DFT results

Within r2SCAN, P-phase NaNbO3 in Pbcm is found to have an a-axis lattice constant of 5.499 angstrom, a lattice parameter b of 5.577 angstrom and a c-axis length of 15.440 angstrom. In the lab, NaNbO3 (Pbcm) shows a = 3.915 Å (perovskite, on the paper's own axes).

Within vdW-DF3-opt2, face-centered cubic Pb is found to have a second-order elastic constant C$_{33}$ of 51.9 GPa, a second-order elastic constant C$_{44}$ of 19.1 GPa and a second-order elastic constant C$_{66}$ of 19.1 GPa. Measurements on it find a C44 of 14.9 GPa (single crystal, 298 K, adiabatic).

AlTi$_4$N$_3$ in P6$_3$/mmc, No. 194 was studied in vdW-DF3-opt2, where its enthalpy of formation equals -1.65 eV atom⁻¹.

Mn$_3$O$_4$ in I4$_1$/amd, No. 141 was studied in HSEsol, where its calculated bandgap equals 2.85 eV.

Within SCAN, NaCl-type SrSe is found to have a volume of 30.4 A^3/atom. As measured, it has a volume of 30.23 Å³/atom (diffraction).

cubic Lu$_2$O$_3$ was studied in r²SCAN0, where its rigidity modulus μ of the isotropic aggregate equals 78.3 GPa, its polycrystalline elastic modulus E equals 204 GPa, its ν$_{iso}$ equals 0.299, its second-order elastic constant C$_{11}$ equals 257 GPa, its second-order elastic constant C$_{12}$ equals 125 GPa and its second-order elastic constant C$_{13}$ equals 125 GPa. In the lab, it shows a shear modulus of 69.31 GPa (Mn2O3 type, polycrystal, 293 K, 96% dense, resonance), a Young's modulus of 200 GPa (ceramic) and a Poisson's ratio of 0.3 (ceramic).

rhombohedral KIO3 in R3m was studied in RPBE (remark: it relaxed far from the starting structure), where its volume equals 22.3 A^3/atom. Experimentally, KIO3 (P1) has a volume of 17.76 Å³/atom (diffraction).

Within PBE0, LaCuOTe in P4/nmm, No. 129 is found to have an a-axis lattice constant of 4.175 angstrom and a c-axis length of 9.423 angstrom. Experimentally, it has a = 4.178 Å (single crystal, 153 K, single-crystal X-ray diffraction).

Within HSEsol, NaCrSi$_2$O$_6$ in C2/c, No. 15 is found to have a second-order elastic constant C$_{33}$ of 310 GPa, a second-order elastic constant C$_{44}$ of 76.2 GPa and a second-order elastic constant C$_{66}$ of 106 GPa.

Within B3LYP, rock-salt CaO in Fm-3m, No. 225 is found to have a zone-center transverse-optic mode frequency ω$_{TO}$ of 268 1/cm. Measurements on CaO (Fm-3m) find a zone-centre TO phonon of 295 cm⁻¹.

Ru3Sn7 in Im-3m was studied in BLYP, where its a-axis lattice constant equals 9.682 angstrom. As measured, Ru3Sn7 (Im-3m) has a = 9.351 Å (Ir3Sn7 type (D8f)).

Within BEEF-vdW, with its ensemble's spread, Cu$_2$NiSn in Fm-3m, No. 225 is found to have an enthalpy of formation of 0.05 eV atom⁻¹. In the lab, Cu2NiSn (alloy, Fm-3m) shows a formation enthalpy of -56.39 kJ/mol (298 K, tin solution drop calorimetry).